Computed values

Q: What does SevenNet-l3i5+D3(BJ) (machine-learned potential) give for indium gallium aluminum antimonide (InGa2AlSb4) (Aem2)?
A: The shear modulus (Hill average) is 15.95 GPa, the Young's modulus (Hill average) is 42.55 GPa, the highest zone-centre vibration of the computed cell is 288.6 cm⁻¹, the energy relative to the I-4 order is 3.652 meV/atom, the Poisson's ratio (Hill average) is 0.334 and the Vickers hardness (empirical estimate) is 2.408 GPa.

Q: What does DFT (PBEsol) give for the Re-Ga compound Re5Ga (Cmmm) (same cell size and shape as Mn5Ga)?
A: The mean distance to the nearest neighbour is 2.428 Å and the mean distance from the Re site to its first shell of neighbours is 2.576 Å.

Task: estimate the mTASK result for BaCaZnBi2 (Cmc21).
Answer: calculated smallest direct gap 0.874 eV

Task: estimate the DFT (PBEsol) result for KBa2O6Br (Fm-3m).
Answer: Poisson's ratio (Hill average) 0.306, longitudinal speed of sound in a polycrystal 5.036 km/s, transverse speed of sound in a polycrystal 2.663 km/s and elastic Debye temperature 360.9 K

Q: What does HSE06 hybrid DFT give for SnCl2F (I4/mmm) (pressure: 4 GPa)?
A: The calculated band gap is 1.68 eV.

Q: What does TM give for NbW3S5Te3 (P3m1) (biaxially strained by +3% in the (0001) plane, cell otherwise fixed)?
A: The density of states within about 0.4 eV of the Fermi level is 0.258 states/eV per atom.

Q: What does mBJ give for calcium hafnium oxide (Ca4Hf3O10) (I4/mmm)?
A: The mean electron effective mass is 0.70 electron masses.

Task: estimate the r2SCAN+D3(BJ) result for C6H11NO2 (P-1) (+1% uniaxial strain along [010]).
Answer: lattice constant a 5.046 Å, lattice constant b 6.402 Å, lattice constant c 10.78 Å, density 1.410 g/cm³, mean distance to the nearest neighbour 1.106 Å and shortest distance from O to its first shell of neighbours 1.257 Å
As measured, C6H11NO2 (P-1) has a = 5.123, b = 6.374, c = 10.931 Å (293 K, X-ray diffraction, on the paper's own axes).